- Si(NH2)3-N(SiH3)2 + HF reaction in water (Si–N bond breaking, silicon nitride cluster model), 3 additional explicit water molecules, 1 M etchant, associative mechanism: ωB97M-V/SMD//B3LYP-D4 (remark: this method missed its lab check; the change with temperature is unreliable; probably overstates the barrier, as another protonated group would leave first; ωB97M-V's Si-N barriers are far below those from measured etch rates) overall free-energy barrier ΔG‡ (80 °C, largest climb from the reactants or any earlier minimum, even an off-pathway one) 76.2 kJ mol⁻¹, log10(k_Eyring/s⁻¹) per bond at 80 °C with 1 mol/L etchant 1.6
- Ba2ZrO4 member of the Ruddlesden-Popper homologous series, epitaxial (001) film, -2% in-plane biaxial strain, I4/mmm symmetry: PBEsol (remark: not checked against measurements; its symmetry isn't settled) computed band gap Eg 3.17 eV
- HfZrO4 (Pc), Fe on Hf's site, polar orthorhombic phase, Hf and Zr in alternate (001) planes, charge 0, spin 3, about C1 symmetry, nucleus: O with 1 Fe at 2.09 Å, 1 Hf at 2.31 Å and 1 Zr at 2.32 Å, 2.09 Å from the atom with the most spin: PBEsol on HSE06 geometries (remark: a lower, rearranged state exists; not a gapped ground state in this method) isotropic ¹⁷O hyperfine constant A_iso -11.6 MHz, axial component of the ¹⁷O hyperfine tensor, (A∥ − A_iso)/2 -13.2 MHz, quadrupolar coupling constant χ of oxygen-17 -8.11 MHz, atomic spin population (Voronoi partitioning) 0.700 electrons
- HI_ads → H_ads + I_ads on Mo3Si(110), Si-terminated: RPBE//rev-vdW-DF2 activation energy (Ea) relative to the adsorbed reactant state 0.12 eV, ETS − E(gas-phase reactant) 0.10 eV
- CCCCC* → CCCC* + C* on Al/Co-terminated CoAl(110): RPBE//rev-vdW-DF2 activation energy (Ea) relative to the adsorbed reactant state 1.51 eV
- gas-phase reaction Zr(MeCp)2Me(OMe) + NH3 → Zr(MeCp)Me(NH2)(OMe) + MeCpH: PBE0-D3(BJ) (remark: not checked against measurements; the barrier from the reactants' complex may be much higher) one-step enthalpic barrier at 298 K, measured from the isolated reactants 127.6 kJ mol⁻¹, Eyring activation entropy of one step at 298 K and 1 bar, with separated reactants as reference -145 J/(mol K)
- Ti3B4 (Immm): r²SCAN cell length a 3.033 Å, cell length b 3.2565 Å, unit-cell parameter c 13.7196 Å; vs observed: a = 3.259, b = 13.73, c = 3.032 Å (powder X-ray diffraction, on the paper's own axes)
- the gas-phase dissociation CrI → Cr + I: B2GP-PLYP-D3(BJ)//ωB97X-D3(BJ) (remark: not checked against measurements; includes a large, rough spin-orbit shift) BDE at 0 K 2.72 eV
- InGaZnO4 (amorphous), O atom (bonded to 1 In and 3 Zn; 2.46 Å from the defect) at interstitial H (charge -1; as H on metal; nearest metals Zn at 1.6 Å, Ga at 1.7 Å, Zn at 3.0 Å, Zn at 3.2 Å and Ga at 3.3 Å): HSE06 on r2SCAN geometries (remark: such values missed their lab check; a learned potential made the glass; usually not the lowest form at this charge) ¹⁷O QCC (C_Q) 2.34 MHz
- gas-phase dissociative electron attachment e⁻ + Se(NH2)(NEtMe) → Se(NH2)⁻ + NEtMe: ωB97M-V//ωB97X-D3(BJ) (remark: not checked against measurements) 0 K thermochemical threshold energy 0.57 eV
- reaction RhCl(CO)2* + AlI3* → AlClI3* + Rh(CO)2* on the Al/Rh-terminated RhAl(110) surface: r2SCAN+rVV10//rev-vdW-DF2 (remark: this method puts whole depositions too far uphill) energy of reaction with all species adsorbed separately -0.37 eV
- gaseous AgCp: ωB97M-V//PBE0-D3(BJ) ground-state multiplicity 1
- unmodified ruthenium (0001), ordered monolayer of the sulfonic acid C8H18O3S (R-SO3H → RSO3* + ½ H2, R = octyl), surface density 3.97 molecules per nm², 1 in each cell: optB88-vdW on rev-vdW-DF2 geometries (remark: this kind of calculation missed its lab check; such changes were mostly too negative; noisy by about 0.05 eV) coating-induced work function change -2.85 eV
- Nb(NtBu)(NEt2)3 adsorbed on bare Cu(111), molecular adsorbate, areal density 0.67 nm⁻²: rev-vdW-DF2 (remark: the same calculation in r2SCAN+rVV10 missed its lab check) adsorbate binding energy Eb (more negative = stronger binding) -1.21 eV
- amorphous SiO2 with 4.1 OH/nm², MoO2Cl2 adsorbed on a full inhibitor layer of aniline (bound by aniline + OH* → C6H6N* + H2O; 3.4 per nm²), less one molecule per cell,, supercell area 1.45 nm², p_gas = 10 Pa: transition-state theory on HSE06-D3(BJ)//r2SCAN+rVV10 (remark: not checked against measurements; one patch of a glass that a learned potential made; the slab has a lower form; with estimated vibrations) log₁₀ of the equilibrium fractional surface coverage of the undissociated molecule at 400 °C, reactions excluded -8.2
- rutile TiO2 with 1 Ge for Ti in 8 formula units, (110) film clamped to the lattice of RuO2, space group Cm, the ideal rutile cell's axes a ≤ b: LDA (remark: not checked against measurements; for one orientation of the dopants) a-axis length 4.446 Å, b-axis length 4.446 Å, unit cell parameter c 3.077 Å, volume per formula unit 30.41 Å³, max. cell-angle deviation from 90° 0.5 °
- non-crystalline In–Ga–Zn oxide with [In]:[Ga]:[Zn] = 2:1:2, nearest metal to an H on metal at an O vacancy holding one H (charge -1; with two electrons trapped on metals): HSE06 on r2SCAN geometries (remark: such values missed their lab check, which had only other elements; a learned potential made the glass; most sites may ionize in a larger cell; some sites aren't minima in HSE06; some sites include a lasting rearrangement of the glass; most sites are probably less stable than at charge +1) average absolute ¹¹⁵In quadrupole coupling constant C_Q over 5 sites occupied by In 309 MHz, ¹¹⁵In C_Q magnitude (min. of 5 In sites) 181 MHz, ¹¹⁵In C_Q magnitude (max. of 5 In sites) 523 MHz, 1σ spread in the magnitude of C_Q(¹¹⁵In) across 5 In sites 143 MHz
- reaction ScCl3* + AlCl2* → AlCl3* + ScCl2* on the Al/Sc-terminated Al3Sc(111) surface: optB88-vdW//rev-vdW-DF2 (remark: this method puts whole depositions too far uphill) energy of reaction with all species adsorbed separately 0.90 eV
- coherently strained Pt on Ag(111): rev-vdW-DF2 (remark: the same calculation in r2SCAN+rVV10 missed its lab check on wetting) formation energy per atom of monolayer 1 relative to the unstrained bulk metal (negative = wetting) 0.29 eV, layer 2 addition energy per atom, relative to the equilibrium bulk metal 0.32 eV, layer 3 addition energy per atom, relative to the equilibrium bulk metal 0.01 eV, first-monolayer wetting energy per unit area relative to the bulk metal (negative = wetting) 0.64 J/m2, subsurface burial energy of the first monolayer, per atom (negative if burial is favored) -0.29 eV
- adsorbed magnesium cluster of 3 atoms on single-layer WSe2, minimum-energy configuration found, non-reacted with the surface: rev-vdW-DF2 (remark: the same calculation in r2SCAN+rVV10 missed its lab check) energy per atom to break the cluster up completely into isolated adatoms on the surface 0.23 eV, reaction energy for cluster(N) → cluster(N−1) + isolated adatom, all adsorbed 0.46 eV, E/atom above the bulk metal 0.88 eV, mean adsorption energy per atom relative to free atoms (positive = exothermic) 0.49 eV
- SiI2_ads → SiI_ads + I_ads on silicon-terminated NiSi2(111): r2SCAN+rVV10//rev-vdW-DF2 (remark: the same calculation in rev-vdW-DF2 missed its lab check; no saddle, as the path falls straight to the products; a reactant or product has no intact minimum) maximum energy along the proposed reaction path, relative to the gas-phase reactant -2.39 eV
- hydroxylated m-HfO2(-111) with terminal and bridging OH coverages of 2.3 and 2.3 nm⁻², Si atom (bonded to 3 O and C, and to O of the surface) of intact adsorbed (3-aminopropyl)triethoxysilane, adsorption density 0.76 nm⁻²: r2SCAN+rVV10 (remark: partly dissociated, with a bond stretched by over 18%; a bond of the surface opens) length of the shortest silicon–oxygen bond 1.67 Å, maximum Si–O bond length 1.94 Å, bonded Si–C distance 1.93 Å, adsorbate–surface Si–O bond length 1.68 Å, vertical distance above the highest heavy atom of the adsorbate-free surface 1.0 Å
- pair of neutral Cr and Pt atoms in vacuum, lowest potential curve found, separated-atom asymptote set to zero: scalar-relativistic PBE0 (remark: not checked against measurements; lacks spin-orbit coupling, which matters here) interaction energy at a separation of 1 Å 144.4 eV, interaction energy at a separation of 1.1 Å 87.69 eV, interaction energy at a separation of 1.2 Å 53.47 eV, interaction energy at a separation of 1.3 Å 32.27 eV, interaction energy at a separation of 1.4 Å 19.26 eV, interaction energy at a separation of 1.5 Å 11.01 eV
- amorphous TiO2 with 4.1 OH per nm², reaction O-H* + Mo(NMe2)4 → O-Mo(NMe2)3* + HNMe2 (Mo(NMe2)4 = tetrakis(dimethylamido)molybdenum), 1.46 nm² cell: r2SCAN+rVV10 (remark: not checked against measurements; one patch of a glass that a learned potential made) reaction energy from the separated reactants to the adsorbed products -2.73 eV, reaction energy including product desorption, relative to the separated reactants -1.76 eV, desorption energy E_des of the gas-phase product 0.97 eV
- [GeF(OH)4]- in aqueous media, five-coordinate TBP, S = 0: B3LYP-D4/C-PCM with no outer waters O-H bond distance (most positive H) 0.970 Å, ZPVE 148.5 kJ mol⁻¹, number of atoms coordinated to Ge 5
- Cu3Al (Pmmn), free-standing 0.21 nm thick (100) film, with the a axis shorter than b, 1 atomic layer: r²SCAN (remark: not checked against measurements) formation energy per atom relative to the parent bulk crystal at 0 K 0.933 eV atom⁻¹, excess energy normalized by the nominal surface area at 0 K 1.30 J/m2
- amorphous In-Zn-O with In:Zn = 1:1, In atom (bonded to 6 O; 3.90 Å from the defect) at interstitial H (charge +1; as a hydroxyl; nearest metals Zn at 2.4 Å, Zn at 2.6 Å, In at 2.6 Å, In at 2.8 Å and In at 3.0 Å): r²SCAN (remark: not checked against measurements; a learned potential made the glass; without the cell's charged background, about 0.2 eV higher per unit of positive charge; with the core hole its sign may differ) In 1s XPS binding energy shift (initial-state approximation) referenced to the mean of all In sites in the defect-free film 0.07 eV, initial-state In 1s core-level shift (CLS) from the same atom's binding energy in the pristine structure 0.05 eV
- a-Al2O3 surface, F surface density 7.2 nm⁻², reaction Al(hfac)* + 2 F* → Al vacancy + AlF2(hfac)(g) at a top Al atom (originally bonded to 2 O and 2 F), 1.11 nm² surface cell: r2SCAN+rVV10 (remark: not checked against measurements; one patch of a glass that a learned potential made; the surface is metastable, as it has a lower form) etch product desorption energy 3.01 eV
- the gas-phase reaction SnCl2(NHMe2) → SnCl2 + HNMe2: a collision-limit estimate on PBE0-D3(BJ) (remark: not checked against measurements) log10 of an upper bound on the high-pressure rate constant in s⁻¹ at 200 °C 6.2, log10 of an upper bound on the high-pressure rate constant in s⁻¹ at 300 °C 8.3, log10 of an upper bound on the high-pressure rate constant in s⁻¹ at 400 °C 9.8
- gaseous Ti(OtBu)⁻, triplet, anion of: (tert-butoxo)titanium: ωB97X-D3(BJ) distance between the titanium and oxygen atoms 1.902 Å
- NH2/H-terminated AlN(10-10) (one NH2 on each top-layer Al, one H on each top-layer N), surface N atom (bonded to H and Al, and to Al of the adsorbate; accepting an H bond from N; 0.2 Å below the adsorbate-free surface's top heavy atom) beside the adsorbed product of the step N-H* + N-AlMe2* → (N)2AlMe* + CH4 (earlier: AlMe3 monomer binds at N-H and loses Me as CH4), adsorption density 1.08 nm⁻²: r2SCAN ΔSCF on r2SCAN+rVV10 geometries (remark: its lab check passed, but had no case like this; the product may have lower forms) binding energy Eb of the nitrogen 1s level with respect to the vacuum level of the surface without adsorbates (calibrated to one measured line) 400.75 eV, ΔEB(N 1s) relative to the substrate line -0.12 eV, initial-state term of ΔEB(N 1s) relative to the substrate line -0.52 eV, ΔBE_final(N 1s) vs. substrate peak 0.40 eV
- hydroxylated hexagonal La2O3(0001), with 10.0 OH per nm², N atom (in C4H12HfN2; bonded to 2 C and Hf; one of 2 alike) of the adsorbed product of the step O-H* + O-Hf(NMe2)3* → (O)2Hf(NMe2)2* + HNMe2 (earlier: Hf(NMe2)4 binds at O-H and loses NMe2 as HNMe2), coverage 0.83 per nm²: PBEsol ΔSCF on r2SCAN+rVV10 geometries (remark: its lab check passed, but had no case like this; one of several forms of this termination; the surface is metastable, as it has a lower form; the product may have lower forms; a little less sure, as it converged slowly) binding energy Eb of the nitrogen 1s level with respect to the vacuum level of the surface without adsorbates (calibrated to one measured line) 401.08 eV